Computed values

WC run on AlSb in P63/mmc (remark: doubtful: it includes the strain energy of another functional's geometry) finished: total energy per atom referenced to the zinc-blende (B3) structure = 132.6 meV per atom
PBEsol run on SnTiSe4 in #164 finished: theoretical energy band gap = 0.00 eV
PBEsol run on AlInP2 in #216 finished: mean atomic volume = 22.8 Å³ per atom
EAM (force field) run on antifluorite dimagnesium plumbide, +0.75% biaxial strain in the (001) plane finished: lowest optical-branch frequency at the BZ center (negative for an imaginary mode) = 155.1 1/cm
r2SCAN run on HgIn2S4 in I-4 finished: mean atomic volume = 26.2 Å³ per atom; vs experimental value: HgIn2S4 (Fd-3m): volume = 22.57 Å³/atom (diffraction)
PET-OMat-S (machine-learned potential) run on MnZr6Te2 in #189, -3% biaxial strain in the (10-10) plane finished: mean atomic volume = 20.7 Å³ per atom
PBEsol run on Ni2CoSi6 in #164, -4.5% biaxial strain in the (0001) plane finished: out-of-plane strain normal to (0001) = 3.077 %
PET-OMat-S (machine-learned potential) run on ThSb2 in P4/nmm, +1.5% biaxial strain in the (110) plane, other dimensions held (remark: without LO-TO splitting) finished: ω_max(Γ) = 132 1/cm
PBEsol run on copper(II) aluminate spinel finished: single-crystal elastic constant C44 = 80.21 GPa, largest single-site spin moment (m_max) = 0.620 Bohr magnetons, ν (Hill average) = 0.383, longitudinal wave speed cL in a polycrystal = 7.627 km s⁻¹, transverse elastic wave velocity in the polycrystal = 3.318 km s⁻¹, Debye temperature from elastic constants = 528.3 K
PBE run on InSbPAs in Pmm2, -1.5% biaxial strain in the (010) plane finished: mean atomic volume = 23.9 Å³ per atom
PET-OMat-S (machine-learned potential) run on Sr2GaAsN4 in P4mm finished: mean atomic volume = 14.6 Å³ per atom
r2SCAN run on ZnCdO2 in #166, on the lattice of MgZnO2 finished: electron effective mass = 0.23 m_0
r2SCAN run on Hf2CoPtSi4 in Pm, +4.5% biaxial strain in the (001) plane finished: electronic density of states near the Fermi level (within about 0.2 eV) = 0.412 states/eV per atom
PBE run on CaFeGa4 in Pmma finished: cell parameter a = 7.702 Å, length of lattice vector b = 3.990 Å, unit cell dimension c = 6.973 Å
LDA run on ZrTiO4 (zirconium titanate) in #4, +1.5% uniaxial strain along [010] finished: mean atomic volume = 10.3 Å³ per atom
PBE run on Ag4CuNiSn2 in Pm finished: electronic density of states near the Fermi level (within about 0.2 eV) = 0.393 states/eV per atom
PET-OMat-S (machine-learned potential) run on Zn2MnLa in #123 finished: formation energy = -0.05 eV atom⁻¹
MACE-MPA-0 (machine-learned potential) run on MgGeZn2O4 in #8 finished: lowest optical-branch frequency at the BZ center (negative for an imaginary mode) = 74.32 1/cm
PBE run on ScMgSe2I in #119 (remark: without LO-TO splitting) finished: ω_max(Γ) = 283 1/cm
PBE+D3(BJ) run on Mo4Se5Te3 in #6, -0.5% biaxial strain in the (001) plane finished: lowest optical-branch frequency at the BZ center (negative for an imaginary mode) = 29.40 1/cm
PBE run on corundum-type Ti2O3 in R-3c (remark: doubtful) finished: electronic density of states near the Fermi level (within about 0.2 eV) = 0.431 states/eV per atom
PBE run on ZrSi3O8 in #160, at 0.5 GPa finished: volumetric change = -0.424 %
PBE run on GaInCu2O4 in #58 (remark: doubtful) finished: direction-averaged hole mass mh (harmonic mean) = 3.077 m_0
r2SCAN run on Cd2AsI in #187, at 1 GPa finished: mean atomic volume = 26.9 Å³ per atom